Computed values

Calculations on Eu$_{2}$MgH$_{6}$ (space group P-3m1, #164) with a test of r2SCAN's magnetic order (no splitting calculated) (remark: not an altermagnet) yield a mean altermagnetic splitting in HSE06 of 0.000 eV.

Calculations on Th$_{2}$GeN$_{2}$ (space group I4/mmm, #139) with DFT (r2SCAN) (remark: the magnetic order is undecided) yield a net magnetic moment of 0.00 μB per atom.

Calculations on rubidium thioarsenate (space group I-43m, #217) with DFT (r2SCAN) yield a density of 2.99 g/cm³, an energy above competing phases of 48 meV/atom and a cohesive energy of 3.12 eV/atom.

Calculations on Bi$_{2}$O$_{2}$(SO$_{4}$) (space group C2/c, #15) with r2SCAN+rVV10 yield a net magnetic moment of 0.00 μB per atom.

Calculations on Mg$_{3}$MoN$_{4}$ (space group Pmn2$_{1}$, #31) with DFT (r2SCAN) yield a density of 3.65 g/cm³, an energy above competing phases of -82 meV/atom and a cohesive energy of 4.74 eV/atom.

Calculations on strontium dihydride (space group Fm-3m, #225) with DFT (r2SCAN) yield a relative energy of the rutile form of 120 meV per atom.

Calculations on FeCo$_{5}$Ga$_{2}$ (space group P4/mmm, #123) with DFT (r2SCAN) yield a density of 8.85 g/cm³, an energy above competing phases of -5 meV/atom, a cohesive energy of 4.41 eV/atom and a states at Fermi level of 0.27 per eV per atom.

With DFT (r2SCAN), we obtain for CsCO2N4 (space group P-1) a volume of 15.3 Å³ per atom. In the lab, it shows a volume of 15.01 Å³/atom (153 K, diffraction).

With DFT (r2SCAN), we obtain for NaRhPb$_{2}$(041) (space group Cmcm, #63) a work function of 2.75 eV.

Calculations on Zr$_{2}$ON$_{2}$ (space group C2/m, #12) with DFT (r2SCAN) yield a net magnetic moment of 0.00 μB per atom.

Calculations on Na$_{13}$Pb$_{2}$(104) (space group P-1, #2) with DFT (r2SCAN) yield a work function of 2.83 eV.

Calculations on CaAg (space group Cmcm, #63) with the RPA on formation and cohesion (on r2SCAN's orbitals) yield a formation energy by the RPA of -0.26 eV per atom and a cohesive energy by the RPA of 2.40 eV per atom. Experimentally, it has a formation enthalpy of -0.2902 eV/atom (alpha-TlI type, solution calorimetry).